First-principles data

Zr3Pt4Sb4 (I-42m) / HSE06 / calculated E_g^dir 1.90 eV
BeAl2SiN4 (I-4) / r2SCAN / bulk modulus K 222 GPa
Mg4(BH4)(BO3)2F (P2) / r2SCAN+rVV10 / average volume per atom 13.3 Å³/atom
PrZn3WN5 (P2_13) / r2SCAN (remark: 4f moments left out) / magnetic moment per atom 0.00 Bohr magnetons per atom
ZnSc2S4 (Fd-3m) / r2SCAN / average volume per atom 20.6 Å³/atom
NaNi3O6 (Pmm2) / r2SCAN+U+rVV10 / calculated E_g^dir 0.66 eV
L21 Co2FeIn / r2SCAN / bulk modulus K 164 GPa
TaW2Ge (P4/nmm) / r2SCAN / magnetic moment per atom 0.00 Bohr magnetons per atom
Co3(AsO4)2 (P-1) / r2SCAN+U / density 4.76 g/cc / signed distance to the hull of all other phases (positive above) 23 meV/atom; vs measured: Co3(AsO4)2 (P21/c): density = 5.2 g/cm³ (single crystal, X-ray density, X-ray diffraction)
MoS4 (P1) / r2SCAN+rVV10 / first-step O2 uptake by mass 28.5 %
rhabdophane-type YPO4 / DD-r2SCANH with spin-orbit coupling / bandgap difference (lowest direct − fundamental, DD-r2SCANH) 0.00 eV
Na6Mn2AlO3F7 (P3m1) / r2SCAN+U / calculated E_g^dir 2.67 eV
Ir2O3F (P-1) / r2SCAN (remark: the magnetic order is undecided) / magnetic moment per atom 0.00 Bohr magnetons per atom
ScSiTe3 (R-3) / r2SCAN / magnetic moment per atom 0.00 Bohr magnetons per atom
In2NbO3 (P2_1) / r2SCAN / formation enthalpy -1.93 eV/atom
CoPtGa2Te6 (P2_1/m) / r2SCAN+rVV10 / average volume per atom 27.2 Å³/atom
BiGeSbO6 (P312) / r2SCAN / formation enthalpy -1.61 eV/atom
Y4RuPt6Ge6 (Im-3m) / r2SCAN / density 11.38 g/cc / signed distance to the hull of all other phases (positive above) 12 meV/atom / cohesion energy 5.71 eV/atom / density of states at the Fermi level 0.38 per eV per atom
ScGaO2 (P2_1/c) / r2SCAN / magnetic moment per atom 0.00 Bohr magnetons per atom
Bi2Mn4O9 (C2/c) / HSE06 / formation enthalpy -1.60 eV/atom
Ti3Nb2Mn5 (I4/m) / r2SCAN / maximum on-site magnetic moment 1.08 Bohr magnetons / magnetic polarization J 0.17 T / absolute value of the spin polarization at E_F 65 %
Fr2Te (Pnma), (001) surface / r2SCAN+rVV10 / VBM depth below vacuum 3.03 eV
WFeB (Pnma), (001) facet / r2SCAN / E_vac − E_F 4.28 eV
Ta3Os2C3 (I4/mmm) / r2SCAN / bulk modulus K 341 GPa
BeH(BH4) (I2_12_12_1) / HSE06 / calculated energy band gap 6.89 eV
Ca2SiO4 (Fd-3m) / r2SCAN / shear modulus μ 81 GPa / elastic modulus (E) 205 GPa; vs measured: Ca2SiO4 (phase not stated): Young's modulus = 140 GPa
Li6LaAs3 (R3m) / r2SCAN / calculated energy band gap 1.38 eV
CuInO3 (Pnma) / r2SCAN+U / magnetic moment per atom 0.00 Bohr magnetons per atom
BiMnO2F (Cm) / r2SCAN+rVV10 / formation enthalpy -1.93 eV/atom
La5CuTi2O7S5 (Pmm2) / r2SCAN / average volume per atom 18.0 Å³/atom; vs measured: La5CuTi2O7S5 (Pnma): volume = 17.51 Å³/atom (diffraction)
CaAu3BiF2 (P2_1/c) / r2SCAN / average volume per atom 19.0 Å³/atom
YNbPd2Se5 (Amm2) / r2SCAN+rVV10 / magnetic moment per atom 0.00 Bohr magnetons per atom